Task: estimate the r2SCAN result for a LiPr2(CN2)2F3(11-3) slab (C2/c).
Answer: γ_surf 0.73 J/m2

Q: What does r2SCAN+rVV10 give for Cr2P (Imm2) (spin-restricted)?
A: The cell volume per atom is 11.3 Å3/atom.
Experiment gives Cr2P (Imm2) a volume of 12.10 Å³/atom (diffraction).

Task: estimate the r2SCAN result for La5IrSe4 (I4/mmm).
Answer: modulus of rigidity 35 GPa and E-modulus 90 GPa

Task: estimate the r2SCAN result for the (110) surface of NaLuCl4 (Pbcn).
Answer: γ_surf 0.11 J/m2

Q: What does r2SCAN0 give for Ca16Zr15WO48 (P-1)?
A: The computed electronic band gap is 2.82 eV.

Task: estimate the r2SCAN result for the (100) surface of ThP (Fm-3m).
Answer: Ead (intact H2, r2SCAN) -0.14 eV

Q: What does r2SCAN give for NbMoO4 (Cmmm)?
A: The mass per unit volume is 5.95 g/cc, the formation energy with respect to competing phases is 57 meV/atom, the cohesive energy is 6.32 eV/atom and the total DOS at the Fermi energy is 0.26 per eV per atom.

Q: What does r2SCAN+rVV10 give for the (201) surface of Na3SbTe3 (P213)?
A: The γ_surf is 0.36 J/m2.

Q: What does r2SCAN give for Cs2Au3Sn2 (R-3m)?
A: The mass per unit volume is 5.78 g/cc, the formation energy with respect to competing phases is 323 meV/atom, the cohesive energy is 2.66 eV/atom and the total DOS at the Fermi energy is 0.43 per eV per atom.

Q: What does r2SCAN give for Pt3Sb2 (Ibam)?
A: The compression modulus is 149 GPa.

Task: estimate the r2SCAN result for TlInS2-III.
Answer: compression modulus 53 GPa

Q: What does RPBE give for a Ti8C7(100) slab (Fm-3m) (slab: large)?
A: The ΔE_H (RPBE) is -1.00 eV.

Q: What does RPA on RPBE's orbitals, for r2SCAN's lowest face give for Sr2NiGa (Amm2)?
A: The E_surf (RPA) is 0.42 J/m2.

Task: estimate the r2SCAN result for Fe3Co4Ge (P4/nmm).
Answer: modulus of rigidity 111 GPa and E-modulus 282 GPa

Task: estimate the r2SCAN+rVV10 result for Ba3CaZr4O12 (I4mm).
Answer: magnetization M 0.00 μB per atom

Q: What does r2SCAN+U give for Fe2O(BO3) (P21/c)?
A: The compression modulus is 155 GPa.

Task: estimate the derived from HSE06, and from the study of a defect (r2SCAN, against HSE06's band edges, with one trapped carrier's self-interaction removed) result for substitutional Mg on the Sc site (MgSc) in wolframite-type ScNbO4 (P2/c).
Answer: depth of the dopant acceptor level from the nearest band edge 0.94 eV

Task: estimate the r2SCAN result for GeIrTe (Pbca).
Answer: mass per unit volume 10.89 g/cc, formation energy with respect to competing phases 7 meV/atom and cohesive energy 4.87 eV/atom

Q: What does HSE06 give for TmAuMo2O8 (Pmmn)?
A: The cell volume per atom is 18.1 Å3/atom.

Task: estimate the r2SCANh result for chalcopyrite CuGaSe2.
Answer: magnetization M 0.00 μB per atom

Task: estimate the the study of doping limits (r2SCAN, against HSE06's band edges) result for CuMg2GaS4 (Pmn21).
Answer: lowest Fermi level attainable by p-type doping, referenced to the VBM 0.73 eV and depth of the n-type pinning level below the bottom of the conduction band 0.89 eV

Q: What does HSE06 give for Ca2TiO4 (Pbam)?
A: The computed electronic band gap is 4.41 eV.

Task: estimate the r2SCAN, against HSE06's band edges result for substitutional Ga on the Ta site (GaTa) in M'-YTaO4 (P2/c).
Answer: donor transition level below the conduction band minimum 4.67 eV, depth of the deepest CTL from the closest band edge 1.96 eV, photon energy ħω_max at the maximum of the defect emission band 2.46 eV and classical capture barrier 1.22 eV

Q: What does r2SCAN+U ΔSCF, scaled to measurement give for BaHf(PO4)2 (C2/m)?
A: The estimated lowest 4f→5d absorption energy of Ce³⁺ is 4.21 eV.

Task: estimate the PBEsol result for Ta2Cr2C3 (C2/m).
Answer: mass per unit volume 11.18 g/cc, formation energy with respect to competing phases 3 meV/atom and total DOS at the Fermi energy 0.48 per eV per atom

Q: What does r2SCAN give for the (130) surface of Hf4ZnN2 (Cmcm)?
A: The γ_surf is 1.87 J/m2.

Task: estimate the r2SCAN result for BaAg2Hg2O4 (P4/nbm).
Answer: formation energy -0.95 eV/atom

Q: What does HSE06 give for RuPS (P21/c)?
A: The computed electronic band gap is 2.14 eV.

Task: estimate the the study of a defect in HSE06 (with r2SCAN+rVV10's lattice and size correction) result for an interstitial Ag atom (Ag_i) in Cu2GaAlTe4 (I-4).
Answer: donor ionisation energy EC − ED calculated with HSE06 0.55 eV, HSE06 defect acceptor level above the VBM 1.14 eV and HSE06 energy separation between the deepest defect level and the nearest band edge 0.55 eV

Task: estimate the r2SCAN+rVV10 result for AgZnGaSe3 (Cm).
Answer: magnetization M 0.00 μB per atom

Task: estimate the r2SCAN result for AgPtO2 (P2/m).
Answer: modulus of rigidity 28 GPa and E-modulus 80 GPa

Task: estimate the DD-RSH-CAM with spin-orbit coupling result for Ba4Sn3O10 (Cmce).
Answer: computed DD-RSH-CAM minimum direct gap minus fundamental gap 0.00 eV